Calculated properties

Compound; Symmetry; Functional; Result; measured
β-lithium iron phosphate; -; r2SCAN+U+rVV10; cell volume per atom 10.0 Å3/atom; LiFePO4 (Pnma): volume = 10.40 Å³/atom (293 K, diffraction)
MgMnSi₂O₆; C2/c; r2SCAN+U; formation energy per atom -2.91 eV/atom; -
Ni₂B (dinickel boride); Fddd; r²SCAN; bulk modulus K 278 GPa; Ni2B (I4/mcm): bulk modulus = 236.8 GPa (powder, high-pressure X-ray diffraction)
GdNiIrSi2; I-4m2; r²SCAN; formation energy per atom -0.96 eV/atom; -
SbPO₄ (antimony phosphate); P2₁/m; r²SCAN; formation energy per atom -2.02 eV/atom; -
InVO₃; Cc; r2SCAN+U; cell volume per atom 11.3 Å3/atom; -
BaRh₄P₄; Cmmm; r²SCAN; total magnetic moment per atom 0.00 μB/atom; -
ScTi₄S₅; P-6m2; r²SCAN; "modulus of elasticity in shear 98 GPa; Young's modulus of elasticity 237 GPa"; -
KSb₂; C2/m; HSEsol; "computed E_g^dir 1.03 eV; volumetric mass density 4.54 g/cm³; energy above the convex hull of competing phases -9 meV atom⁻¹"; -
ReRuRh; Cmcm; r²SCAN; cell volume per atom 13.9 Å3/atom; -
I-copper tungsten sulfide; -; HSE; computed energy band gap 2.34 eV; optical gap = 2.1 eV (roughly, at an unstated temperature, by diffuse reflectance, on a powder)
CaMg₃SiN₄; I4₁/a; r²SCAN; cell volume per atom 12.1 Å3/atom; volume = 12.18 Å³/atom (293 K, diffraction)